DFT results

We ran PET-MAD-S 1.6 (machine-learned potential) on SnCa4GeP4 [Cm] and found that its formation energy is -0.9 eV per atom.

We ran GW (G0W0 from r2SCAN) on Cd2AgCuBa2S5 [Cm] ((001) in-plane biaxial strain of +0.75%) and found that its calculated smallest direct gap is 1.850 eV.

We ran DFT-HSE06 on RhPdY2 [P4/mmm] (remark: doubtful: it includes the strain energy of another functional's geometry) and found that its formation energy is -1.0 eV per atom.

When Al2NP [R3m] (-1.5% biaxial strain in the (0001) plane) is calculated with DFT-r2SCAN, the volume is 15 Å³ per atom.

We ran DFT-r2SCAN on RhNbSb [F-43m] and found that its volume is 20 Å³ per atom.

When 1T-TiSe2 [P-3m1] is calculated with r2SCAN+rVV10, the volume is 22 Å³ per atom. Measurements on it find a volume of 21.80 Å³/atom (diffraction).

When NbMoVC3 [Imm2] is calculated with DFT-HSE06 (remark: doubtful: it includes the strain energy of another functional's geometry), the formation energy is -0.3 eV per atom.

We ran DFT-HSE06 on SrO2 [Cmcm] (remark: without LO-TO splitting) and found that its highest zone-center phonon frequency is 942 cm⁻¹. When SrO2 (I4/mmm) is measured, the highest zone-centre phonon is 865 cm⁻¹ (powder, Raman).

We ran DFT-PBEsol on CuRbCs4O2S [P4/mmm] and found that its formation energy is -1.0 eV per atom.

We ran vdW-DF3-opt2 on hexagonal-diamond Ge [P63/mmc] (-2% uniaxial strain along [1-100]) and found that its volume is 23 Å³ per atom. When unstrained Ge (Fd-3m) is measured, the volume is 22.64 Å³/atom (298 K, diffraction).

We ran PET-MAD-S 1.6 (machine-learned potential) on antiperovskite InSc3N [Pm-3m] (-3% uniaxial deformation along [111]) and found that its energy relative to the unstrained cell is 9.427 meV/atom and its uniaxial stress, positive in tension is -5.799 GPa.

When NiCo2PtGe2 [Pmm2] is calculated with DFT-HSE06 (remark: doubtful: the cell isn't fully relaxed), the volume is 14 Å³ per atom.

When CdMg3S4 [P-4m2] is calculated with DFT (LDA), the calculated band gap is 2.6 eV.

We ran r2SCAN+D3(BJ) on VGaO4 [I41/a] (remark: doubtful: it relaxed to a cell whose proportions differ from the given one's by over 8%) and found that its mean electron effective mass is 2.01 electron masses.

When CdAg2SiS4 [Pmn21] (strained +3.6% in shear between [010] and [100]) is calculated with PBE0-1/3, the calculated smallest direct gap is 3.557 eV, the energy relative to the unstrained cell is 1.451 meV/atom and the shear stress is 0.577 GPa. In the lab, unstrained CdAg2SiS4 (Pmn21) shows a band gap of 2.56 eV (powder, diffuse reflectance).

We ran DFT-PBEsol on BeCd3Te3S [Cm] and found that its formation energy is -0.4 eV per atom.